DFT results

ordered Ga₀.₂₅Al₀.₇₅P₀.₅Sb₀.₅ in P4̄m2 | r2SCAN+D3(BJ) | calculated band gap 1.04 eV
Cd2SSe in P4/mmm, +0.8% uniaxial strain along [001] | PBEsol+SOC | ΔE vs. the undeformed cell 0.449 meV/atom | axial stress under uniaxial loading (tensile positive) 0.839 GPa
PdTe₂ in Pa3̄ | rev-vdW-DF2 | atomic volume 24.5 Å³ per atom; vs lab value: PdTe2 (P-3m1): volume = 23.90 Å³/atom (113 K, diffraction)
NiSbTe₄ in P2/m, +1.6% biaxial (010) strain at constant perpendicular cell length | DFT (PBEsol) | N(E) within ~0.2 eV of EF 0.600 states/eV per atom
NaLaSn₂O₆ in I4̄2m | SevenNet-l3i5 (machine-learned potential) | lowest ω_opt(Γ) (< 0 if imaginary) -137.2 1/cm
LiGaSe₂ in Ima2 | SevenNet-l3i5 (machine-learned potential) | bulk modulus B 33 GPa
Lu₄AsPSe₃ in P6̄m2 | PET-MAD-S 1.6 (machine-learned potential) | elastic modulus C44 11.48 GPa | Poisson's ratio (Voigt–Reuss–Hill average) 0.365 | longitudinal sound speed in the polycrystalline material 3.557 km/s | shear sound speed (polycrystalline) 1.639 km/s | Debye temperature from elastic constants 186.3 K
NbW in Pm3̄m | DFT (PBEsol) | N(E) within ~0.2 eV of EF 0.567 states/eV per atom | mean magnitude of the group velocity on the Fermi surface 8.422 10⁵ m/s | GH 88.21 GPa | Young's modulus (Voigt–Reuss–Hill average) 236.9 GPa | total energy with respect to the Cmmm structure 4.60 meV/atom
RuCoNi₃Al₅ in Amm2 | PET-OMat-S (machine-learned potential) (remark: without LO-TO splitting) | ω_max(Γ) 395 1/cm
Bi in Im-3m | DFT (PBEsol) | crystal density 11.59 g/cm3 | mean NN distance 3.388 Å | a-axis length 3.913 Å | closest interatomic contact involving bismuth 3.388 Å; vs lab value: Bi (native bismuth, R-3m): density = 9.8 g/cm³
CsH₂PO₄ in P2₁, (001) in-plane biaxial strain of -2.4% | DFT (PBEsol) | static relative permittivity 7.6; vs lab value: unstrained CsH2PO4 (P21/m): static permittivity = 6.15 (285 K, at 9.5 GHz)
ScGaO3 in I4/mcm | DFT (PBEsol) | CBM effective mass 1.53 m_0
InGaNSb in Cm, on the lattice of InAlNSb | optB86b-vdW (remark: doubtful) | N(E) within ~0.2 eV of EF 0.237 states/eV per atom
Bi3TiAl2O9 in P4/mmm | WC (remark: doubtful) | N(E) within ~0.4 eV of EF 0.181 states/eV per atom
fluorite IrO2 in Fm-3m | r2SCAN meta-GGA | atomic volume 10.0 Å³ per atom; vs lab value: IrO2 (P42/mnm): volume = 10.68 Å³/atom (diffraction)
Ti₃TaCo₈ in R3m | EAM (force field) | elastic modulus C44 63.00 GPa | Poisson's ratio (Voigt–Reuss–Hill average) 0.321 | longitudinal sound speed in the polycrystalline material 5.567 km/s | shear sound speed (polycrystalline) 2.858 km/s | Debye temperature from elastic constants 404.7 K
Al₇Ge₂Si₇ in P3m1 | r2SCAN meta-GGA | atomic volume 22.3 Å³ per atom
AlBP₂, isolated sheet | DFT (PBEsol) | heat of formation 0.24 eV per atom
HfRhGe in P6̄2m, at p = 6 GPa | r2SCAN meta-GGA | a-axis length 6.505 Å | cell length c 3.877 Å | crystal density 12.41 g/cm3 | mean NN distance 2.579 Å | distance from germanium to the closest atom in its first coordination shell 2.493 Å | distance from Ge to its farthest first-shell neighbor 2.767 Å; vs lab value: HfRhGe (P-62m) at ambient pressure: a = 6.591, c = 3.882 Å (X-ray powder diffraction)
LiIn in Fd3̄m | RPBE (remark: doubtful: it includes the strain energy of another functional's geometry) | heat of formation -0.25 eV per atom
Ti₂P₄S in P6̄m2 | DFT (PBE) | crystal density 2.728 g/cm3 | mean NN distance 2.353 Å | a-axis length 4.209 Å | cell length c 9.990 Å | mean distance d_avg of the 3 nearest atoms from the S site 2.430 Å
Cr₂Se₃ in R3̄, at the lattice parameters of Cr₂S₃ | DFT-LDA | N(E) within ~0.2 eV of EF 0.734 states/eV per atom | spin polarisation near the Fermi level 21.16 % | maximum local spin moment 1.696 Bohr magnetons
LiAlSn2As4 in I-4, at 3 GPa | GLLB-SC (remark: doubtful) | CBM effective mass 0.12 m_0
V2Se5 in Cmmm | PET-OMat-S (machine-learned potential) (remark: without LO-TO splitting) | ω_max(Γ) 242 1/cm